When Br substituting for O in Sr4IrO6 (R-3c) (1 in 24) is calculated with PBE0 (remark: doubtful), the theoretical largest gap near E<sub>F</sub> is 2.209 eV.
We ran hybrid DFT (HSE06) on a neutral Ga vacancy (V<sub>Ga</sub>) (next to 1 As and 3 P) in monoclinic AsGa<sub>6</sub>P<sub>5</sub> (P2, monoclinic) (24-atom supercell) and found that its theoretical largest gap near E<sub>F</sub> is 1.560 eV and its theoretical E<sub>LUMO</sub> − E<sub>HOMO</sub> is 0.000 eV.
We ran DFT (PBEsol) on a neutral As vacancy (V<sub>As</sub>) (site 3 of 4) in triclinic Al<sub>5</sub>As<sub>4</sub>InP<sub>2</sub> (P1, triclinic) (24-atom supercell) (remark: doubtful: the moment doesn't fit the electron count, so bands are partly filled on this k-mesh) and found that its theoretical largest gap near E<sub>F</sub> is 0.547 eV and its theoretical E<sub>LUMO</sub> − E<sub>HOMO</sub> is 0.000 eV.
We ran MS1 on Ag replacing Zr (Ag<sub>Zr</sub>) (8-fold site) in tetragonal GeO<sub>8</sub>Zr<sub>3</sub> (I-42m, tetragonal) (sublattice concentration 1/6) and found that its theoretical largest gap near E<sub>F</sub> is 3.696 eV and its theoretical E<sub>LUMO</sub> − E<sub>HOMO</sub> is 0.000 eV.
We ran revPBE0 on trigonal Bi<sub>2</sub>CsNa<sub>5</sub> (P3m1, trigonal) and found that its theoretical largest gap near E<sub>F</sub> is 0.948 eV and its theoretical E<sub>LUMO</sub> − E<sub>HOMO</sub> is 0.948 eV.
When Hg replacing Al (Hg<sub>Al</sub>) in tetragonal AlGaS<sub>4</sub>Sr (P4/nbm, tetragonal) (sublattice concentration 1/4) is calculated with hybrid DFT (HSE06), the theoretical largest gap near E<sub>F</sub> is 2.997 eV, the theoretical E<sub>LUMO</sub> − E<sub>HOMO</sub> is 0.000 eV, the net spin magnetisation per cell is 1 μ_B and the maximum local spin moment is 0.129 μ_B.
When trigonal MgS<sub>4</sub>Zn<sub>3</sub> (P3m1, trigonal) is calculated with hybrid DFT (HSE06), the theoretical largest gap near E<sub>F</sub> is 3.442 eV and the theoretical E<sub>LUMO</sub> − E<sub>HOMO</sub> is 3.442 eV. As measured, Zn0.75Mg0.25S (alloy, P63mc) has a band gap of 3.95 eV (film, 300 K, optical transmission).
When Zn substituting for Bi in Bi2Ge3O9 (P63/m) (1 in 4) is calculated with hybrid DFT (HSE06), the theoretical largest gap near E<sub>F</sub> is 4.174 eV, the theoretical E<sub>LUMO</sub> − E<sub>HOMO</sub> is 0.298 eV and the maximum local spin moment is 0.122 μ_B.